DFT results

With MN15, we obtain for InSeO3F (P-1) a calculated minimum vertical band gap of 6.836 eV and a median photon energy hν for optical transitions of 12.55 eV.
In the lab, GaInS3 (P61) shows a band gap of 2.73 eV (imaging spectroscopic ellipsometry). With DFT (PBEsol), we obtain for hexagonal GaInS₃ (P6₁) a calculated minimum vertical band gap of 2.103 eV.
With r2SCAN meta-GGA, we obtain for SrCaTe4 (P4/nbm) (+1.6% uniaxial strain along [110]) a calculated minimum vertical band gap of 1.319 eV.
Calculations on trigonal ScAgSe₂ (P3m1) with DD-RSH-CAM yield a calculated minimum vertical band gap of 2.750 eV.